First-principles data

According to r2SCAN+rVV10, Ga7 Te10 (R32) has an incompressibility of 25 GPa.
According to r2SCAN, the (010) surface of Ga24Si5CO48 (P2/m) (remark: perhaps lowered by a distortion) has an E_surf of 1.17 J/m².
At the r2SCAN level, Cu9 Si4 Sr1(001) surface (I4/mcm) shows a vacuum work function of 3.15 eV.
According to r2SCAN, harmonic, Zr35Ti36IrAl36 (R-3m) (element: Ir) has a min ω_opt(Γ) (r2SCAN, < 0 if imaginary) of 33 1/cm, a highest Γ-point phonon frequency without LO-TO splitting (r2SCAN) of 347 1/cm, a largest-magnitude imaginary frequency in the r2SCAN phonon spectrum (shown as negative, 0 if none) of 0 1/cm, a highest phonon frequency calculated with r2SCAN of 347 1/cm, a ⟨ωph⟩ (r2SCAN) of 207 1/cm and a r2SCAN first phonon gap ω_top/ω_bottom (no gap = 1) of 1.03.
According to r2SCAN, Bi3 Nb1 O9 Ti1 (P21) has a ρ_calc of 8.11 g/cm³, a ΔE vs. competing phases of -5 meV per atom and an E_coh per atom of 5.29 eV/atom.
According to r2SCAN+U, SrZnNi(PO4)2 (P-1) has a cell volume per atom of 11.8 Å3/atom.
According to r2SCAN+rVV10, Cu2 Mg1 Se1 Si1 Te3(010) surface (Cm) has an E_surf of 0.66 J/m².
According to r2SCAN, Co1 Ge4 Y2 (Amm2) has a modulus of rigidity (G) of 55 GPa and a tensile modulus of 139 GPa.
At the RPBE level, Cd1 Co1 In2(111) surface (P42/mnm) (remark: relaxed again to a volume 9% larger than its try's) shows a CO adsorption energy (RPBE) of -1.84 eV, a COOH adsorption energy (RPBE) of -0.77 eV and a difference in adsorption energies ΔΔE_ads(CO − COOH) at the RPBE level of -1.07 eV.
According to PBEsol, B4 Nb2 Ti1 (Immm) has a formation energy of -0.95 eV/atom.
At the r2SCAN level, Zr12Ta12C18F (C2/m) (no spin) shows a cell volume per atom of 13.5 Å3/atom.
At the a learned potential, on slabs that it relaxed and DFT didn't level, Eu1 Ge4 In2 Ir4 (I-42m) shows an area-weighted surface energy of the Wulff shape (MLIP-relaxed slabs, no DFT relaxation) of 1.68 J/m², a relative area of the predominant {hkl} family on the equilibrium crystal shape (ECS), from MLIP-optimized slabs without DFT reoptimization of 28 %, a Wulff shape flatness (MLIP-relaxed slabs, no DFT relaxation) of 1, an elongation of the Wulff construction from slabs optimized with a machine learning interatomic potential but not with DFT of 1.05 and a sphericity Ψ of the Wulff construction from slabs optimized with a machine-learned interatomic potential and not with DFT of 0.98.
At the r2SCAN level, a dilute solid solution of antimony in Cu1 Ge4 Hf2 (Cmcm) shows a dissolution energy of antimony of 0.38 eV, a solution enthalpy ΔH_sol of Sb at the solid solubility limit of 0.51 eV, a misfit volume of Sb of 8.1 Å^3 and a change in heat of solution ΔH_sol on going from the elemental reference to saturation of 0.13 eV.
At the r2SCAN level, Ga15 O32 Pt1 Sn8 (P1) (remark: the magnetic order is undecided) shows a net spin moment of 0.02 Bohr magnetons per atom.
At the r2SCAN level, Au1 Hf2 N1 (P63/mmc) shows a net spin moment of 0.00 Bohr magnetons per atom.
At the HSE06 level, wurtzite InP shows a calculated minimum vertical gap between the valence and conduction bands of 1.44 eV, a calculated electronic band gap Eg with SOC included of 1.41 eV, a ρ_calc of 4.71 g/cm³ and a ΔE vs. competing phases of -255 meV per atom. In experiments on InP (F-43m), the density is 4.757 g/cm³. In experiments on InP (P63mc), the band gap is 1.42 eV (nanostructure, 300 K, photoluminescence).
At the r2SCAN level, Ge2 Mn1 O6 Sr1(010) surface (C2/c) shows an E_surf of 0.81 J/m².
At the r2SCAN level, interstitial Se in Gd3Ga5O12 (Ia-3d) shows a volume change on inserting one Se atom of 28.3 Å^3 and a change in total magnetic moment of the cell on adding one Se atom of 0.00 μ_B.
According to r2SCAN, Pt1 Rh36 Sn23 (R3) has an incompressibility of 162 GPa.
At the r2SCAN+rVV10 level, Ag2 Hg1 S1 Se3 Sn1 (Cm) shows a cell volume per atom of 26.7 Å3/atom.
According to r2SCAN, In9 Ni4 Y11(110) surface (Cmmm) has a vacuum work function of 3.35 eV.
At the r2SCAN+U level, Ba7 Ca2 Mn3 Nb2 O20 (R-3m) (element: O, face: (0 0 1)) shows a surface oxygen vacancy formation energy of 3.72 eV.
According to r2SCAN, against HSE06's band edges, a Mn_Ca center in B2 Ca1 O6 Sn1 (R-3) has a donor level below the CBM of 4.24 eV, an acceptor energy level EA measured from the top of the valence band of 5.35 eV and a trap depth of the deepest defect level, relative to the nearest band edge of 1.65 eV.
According to r2SCAN+rVV10, the (210) surface of TiNbP (Pnma) has a vacuum work function of 4.12 eV.